Calculated properties

When the Cu2InLaO4(11-20) surface [No. 164] (5.4 Å film) is calculated with HSE06 hybrid DFT, the surface formation energy is 0.69 J/m^2. We ran HSE06 hybrid DFT on CoCu8FePt6 [No. 2] and found that its net magnetic moment μ is 0.36 Bohr magnetons per atom. We ran vdW-DF-cx on V(Ru)^× (next to 6 Al, 2 Nb and 6 Ru) in Al5NbNiRu5 [No. 119] (24-atom cell, from the pure elements) (remark: doubtful: it includes the strain energy of another functional's geometry) and found that its defect formation energy is 1.85 eV. We ran DFT-LDA on a (001) thin film of Ba2LaO3 (about 12 Å thick (on the ordered crystal's own axes), with Sr for the outermost Ba) and found that its DOS within ~0.2 eV of EF is 0.361 states/eV per atom. We ran PET-OMat-S (machine-learned potential) on a neutral As-on-P antisite (site 5 of 6) in Nb4AsP3 [Cm] (32-atom cell, from the pure elements) and found that its defect formation energy is 0.68 eV. When the AuBiMg2Pd4(11-20) surface [No. 166] (6.8 Å film) is calculated with PET-OMat-S (machine-learned potential), the surface formation energy is 0.82 J/m^2. When the BaCl4Zn(001) surface [No. 60] (6.8 Å film) is calculated with HSE06 hybrid DFT, the average nearest-neighbor distance is 2.411 angstrom, the slab thickness between the outermost nuclei is 6.636 angstrom and the shortest interatomic distance is 2.238 angstrom. When AlAuMg2 [No. 69] is calculated with PET-MAD-S 1.6 (machine-learned potential), the energy relative to the composition-weighted average of Mg3Al and Au3Al in their I4/mmm forms is -243.4 meV/atom. We ran HSE06 hybrid DFT on Al2Y3Zn [No. 164] and found that its DOS within ~0.4 eV of EF is 0.385 states/eV per atom. When Rb2PbSn2Se4 [C2/m] is calculated with mBJ, the theoretical electronic band gap is 1.21 eV. When InPdU [No. 189] is calculated with OFR2, the DOS within ~0.2 eV of EF is 1.367 states/eV per atom, the near-EF spin polarization is 61.33 % and the largest local magnetic moment (spin contribution) is 2.251 Bohr magnetons. In the lab, it shows an ordered moment of 1.5 μB (for U). When KNaRbSb [No. 164] is calculated with MS1, the directionally averaged hole effective mass (harmonic mean) is 0.783 m₀.